Calculated properties

r2SCAN+rVV10 run on ordered FeS0.5Se0.5 (P21/m, #11), sheet, 1 monolayer (remark: doubtful: it includes the strain energy of another functional's geometry) finished: formation energy per atom = -0.10 eV/atom
PBEsol0 run on anti-K2NiF4-type Ca4P2O, (100) surface, 4.5-Å-thick slab finished: calculated bandgap energy = 2.31 eV
DFT-PBE run on Zr2CAl MAX phase (P63/mmc, #194) (remark: doubtful: it includes the strain energy of another functional's geometry) finished: formation energy per atom = -0.71 eV/atom
AM05 run on Al4PAs2Sb (R3m, #160), (11-20) surface, 10.2-Å-thick slab (remark: doubtful: it includes the strain energy of another functional's geometry) finished: surface energy = 0.68 J/m^2
PET-OMat-S (machine-learned potential) run on Ga3Al2P4As (Cm), neutral P vacancy (site 3 of 4), 30-atom cell, from the pure elements finished: energy of formation = 3.63 eV
PET-MAD-S 1.6 (machine-learned potential) run on Cu3Au-type PdAu3 finished: Hill-averaged shear modulus GH = 28.82 GPa, aggregate Young's modulus Y (VRH) = 79.99 GPa, mixing energy relative to Pd and Au in the Fm-3m structure = -80.85 meV per atom, isotropic Poisson ratio (VRH) = 0.388, longitudinal acoustic velocity (polycrystalline average) = 3.047 km s⁻¹, transverse elastic wave velocity in the polycrystal = 1.304 km s⁻¹
PET-OMat-S (machine-learned potential) run on NaCrS2 (sodium thiochromite) (R-3m, #166), Cl-for-S substitution (Cl_S), -3% (0001) epitaxial strain, dopant fraction 1/14 finished: substitution energy E_sub = -0.27 eV
DFT (LDA) run on HfSSe (P21/m, #11), sheet, 1 monolayer finished: calculated Eg^dir = 0.629 eV
PET-OMAD-S+D3(BJ) (machine-learned potential) run on ZrMo2O8 (zirconium(IV) molybdate) (P-3m1, #164) finished: mean atomic volume = 15.8 Å³ per atom [experiment: ZrMo2O8 (C2/c): volume 13.00 Å³/atom (diffraction)]
DFT-r2SCAN run on wurtzite AlP (P63mc), (10-10) surface, 10.0 Å film finished: electron affinity χ = 3.74 eV
DFT-r2SCAN run on TiWO5 (Cc), Nb substituting for W, 1 in 4 finished: M_tot per cell = 1 Bohr magnetons, largest local magnetic moment (spin contribution) = 0.265 Bohr magnetons
DFT-PBEsol run on Ba3Sr2Ta2Nb2O15 (P3m1, #156), neutral Nb self-interstitial (Nb_i), 24-atom cell, chemical potentials of the pure elements (remark: doubtful) finished: energy of formation = 1.73 eV
DFT-PBE run on PtInGa (F-43m, #216), (110) surface, 10.9-Å-thick slab finished: density of states N(E) averaged over approximately EF ± 0.2 eV = 0.448 states/eV per atom
PBE+D3(BJ) run on GeSiN2O (Cm), P substituting for O (next to 2 Si), 1 in 6 finished: M_tot per cell = 1 Bohr magnetons, largest local magnetic moment (spin contribution) = 0.286 Bohr magnetons
MACE-MPA-0 (machine-learned potential) run on cristobalite-type boron orthophosphate (I-4, #82), neutral B self-interstitial (B_i), 30-atom cell, chemical potentials of the pure elements finished: energy of formation = 3.74 eV
rev-vdW-DF2 run on CdCoCl4 (C2/m, #12) finished: mean atomic volume = 22.5 Å³ per atom
r2SCAN+D3(BJ) run on ordered GaS0.5Se0.5 (P-6m2, #187) finished: formation energy per atom = -0.75 eV/atom
GFN1-xTB (tight binding) run on ordered Ge0.25Si0.75 (R3m, #160) finished: calculated maximum bandgap in the neighbourhood of the Fermi energy = 0.429 eV, calculated highest occupied to lowest unoccupied eigenvalue gap = 0.429 eV
DFT-r2SCAN run on TiMoN2 (P-3m1, #164), (10-10) surface, 4.9-Å-thick slab finished: density of states N(E) averaged over approximately EF ± 0.2 eV = 0.476 states/eV per atom
PET-OMat-S (machine-learned potential) run on NaCl-type strontium monotelluride finished: formation energy per atom = -1.75 eV/atom
RPBE run on TiNbO4 (I-4m2), (100) surface, 3.9 Å film finished: vacuum work function = 3.61 eV
DFT-PBEsol run on Ca3CdO4 (P4/mmm), (110) surface, 11.9 Å film finished: electron affinity χ = 2.30 eV
MEAM (force field) run on CoCu (C2/m) finished: bulk modulus B0 = 178 GPa
PET-OMat-S (machine-learned potential) run on Fe2GaAs (P21, #4) finished: formation energy per atom = -0.08 eV/atom
PBE+D2 run on MoSeTe (P-3m1, #164), sheet, N = 4 layers finished: cleavage energy Ecl = 0.53 J/m^2
PBE+D3(BJ) run on ordered HgSe0.5Te0.5 (P3m1, #156), (11-20) surface, 8.9-Å-thick slab (remark: doubtful: it includes the strain energy of another functional's geometry) finished: surface energy = 0.23 J/m^2
DFT-r2SCAN run on TaNbMo2Al12 (Pmmm, #47), neutral antisite Al on the Mo sublattice (Al_Mo), 32-atom supercell finished: density of states N(E) averaged over approximately EF ± 0.4 eV = 0.362 states/eV per atom
DFT-PBEsol run on TaSiCSn (Pmm2, #25) finished: a = 2.968 Å, cell length b = 3.047 Å, unit-cell parameter c = 7.308 Å
DFT-PBEsol run on B20 manganese monogermanide, (001) surface, 7.0-Å-thick slab finished: magnetic moment per atom = 1.08 μB per atom
SevenNet-0 (machine-learned potential) run on Ni2GeSi (Pmn21), (100) surface, 6.8 Å film finished: surface energy = 1.27 J/m^2
PET-OMAD-S (machine-learned potential) run on Co3NiSi8 (Pm-3m, #221), Sb-for-Si substitution (Sb_Si), substitution level 1/16 finished: substitution energy E_sub = 1.80 eV
DFT-PBE run on CsLiTeO4 (I-4, #82), (100) surface, 12.1-Å-thick slab finished: calculated bandgap energy = 2.68 eV